CdSn4Se5 [I4/m, No. 87], under 4.5 GPa / optB86b-vdW / theoretical band gap: 0.00 eV
rhombohedral BaTiO3 [R3m, No. 160] / MACE-MPA-0 (machine-learned potential) / energy relative to the Amm2 structure: -0.91 meV/atom
Fe7Pt [I4/mmm] / r²SCAN / density of states within about 0.2 eV of the Fermi level: 0.391 states/eV per atom / spin polarisation near the Fermi level: -35.11 % / shear modulus (Hill average): 79.13 GPa / Young's modulus (Hill average): 209.0 GPa / elastic constant C11: 311.4 GPa / elastic constant C12: 107.2 GPa
Ru3Ni [Pmm2, No. 25], (001) biaxial strain, ε = +0.75% / rev-vdW-DF2 / volume: 13.1 Å³ per atom
Fe5Sn [P-3m1], -4.5% biaxial strain in the (0001) plane / LDA / theoretical band gap: 0.00 eV
HfSn2SSe5 [P3m1] / r2SCAN+rVV10 / lattice constant a: 3.779 Å / lattice constant c: 18.59 Å / density: 6.088 g/cm³ / mean distance to the nearest neighbour: 2.668 Å
Li2SrO2 [P-3m1, No. 164] / HSE06+BSE / binding energy of the lowest direct exciton: 0.602 eV / energy of the lowest bright exciton: 5.374 eV / refractive index at 589 nm with excitons: 1.952
Hf4MnFe3 [P4/mmm, No. 123] / optPBE-vdW / formation energy: -0.34 eV per atom
CoPt3 [P4/nmm, No. 129] / HSE06 (remark: doubtful: it relaxed to a cell whose proportions differ from the given one's by over 8%) / volume: 14.5 Å³ per atom; vs experiment: CoPt3 (Pm-3m): volume = 14.06 Å³/atom (diffraction)
LaMnSbO6 [P312, No. 149], under 9 GPa / PBEsol / largest spin moment on one atom: 2.663 μB / magnetocrystalline anisotropy (positive for an easy axis): -0.001 meV/atom / magnetocrystalline anisotropy per volume (positive for an easy axis): -0.015 MJ/m³ / orbital moment of the most magnetic element: -0.022 μB
Mn2Fe2Ge2N [C2/m, No. 12] / MS-PBEl (remark: doubtful: it includes the strain energy of another functional's geometry) / formation energy: 0.03 eV per atom
PAsTe3 [P21/m] / PET-OMat-S (machine-learned potential) / bulk modulus: 27 GPa